DFT results

[MACE-MPA-0 (machine-learned potential)] HfN (I4/mmm), neutral missing Hf atom, N-rich chemical potentials, 32 atoms per supercell, biaxial ε_∥ = +0.75% in (001): defect formation energy = -1.65 eV
[PBE+D3(BJ)] Hf3ZrSe8 (P2/m): unit cell dimension a = 6.437 Å, unit-cell parameter b = 3.724 Å, c = 12.14 Å
[PBE0@PBE] In2GaP3 (11-20) (P3m1), 8.1 Å thick: calculated band gap E_g = 2.64 eV
[GGA-PBE] wurtz-stannite Cu2MnSiS4: electron band mass = 1.42 m₀
[rev-vdW-DF2] GeSnSTe (Amm2), 2D sheet, 2L: avg. NN distance r_NN = 2.658 Å, thickness d from the bottommost to the topmost atom = 8.912 Å, average spacing between neighboring layers = 5.950 Å
[GGA-PBE] MoTe2, substitutional As impurity at the Te site in a sheet, with 7.14% arsenic (remark: doubtful): E_vac − E_F = 5.00 eV
[GGA-PBEsol] SnSi2Ge3 (11-20) (P3m1), H-terminated 4.0 Å slab: E_vac − E_VBM = 4.95 eV
[GGA-PBEsol] MnBiSe2I (C2/m): avg. distance from Bi to its 5 NNs = 2.925 Å
[GGA-PBEsol] YScO3 (P-1) (remark: doubtful: it relaxed to a cell whose proportions differ from the given one's by over 8%): calculated maximum gap around the Fermi energy = 4.165 eV, calculated HOMO-LUMO energy gap ΔE_HL = 4.165 eV [experiment: YScO3 (amorphous): band gap 6.0 eV (film)]
[PBE+D3(BJ)] CuPt-ordered InGaSb2 (R3m), (11-20) surface, 4.4 Å film: E_vac − E_VBM = 4.84 eV
[HSE06@PBE] Sb2Se3 (Pnma), sheet, 1 layer: E_vac − E_VBM = 5.45 eV [experiment: Sb2Se3 (orthorhombic, Pbnm setting, Pnma): ionisation energy 5.13 eV ((100) face, XPS valence band edge and secondary electron cut-off)]
[r2SCAN meta-GGA] SnSi2CGe2 (P3m1), (11-20) surface, 3.8 Å film: E_vac − E_VBM = 5.09 eV
[PW91] YMn6Si4Ge2 (P6/mmm): DOS within ~0.4 eV of E_F = 0.577 states/eV per atom, DOS spin polarization near E_F = 10.00 %, highest spin moment of any atom = 1.957 Bohr magnetons
[PET-MAD-S 1.6 (machine-learned potential)] LiBC5 (010) (Amm2), 15.3 Å thick: surface formation energy = 3.60 J/m2
[GGA-PBEsol] HfO2 (Pca21), substitutional Cu impurity at the Hf site, 1 of 8 replaced (remark: doubtful): substitution energy = 11.49 eV
[LDA (VWN)] CdCl2-type CoCl2: highest spin moment of any atom = 2.484 Bohr magnetons [experiment: ordered moment 3.1 μB (rhombohedral, for Co, neutron diffraction)]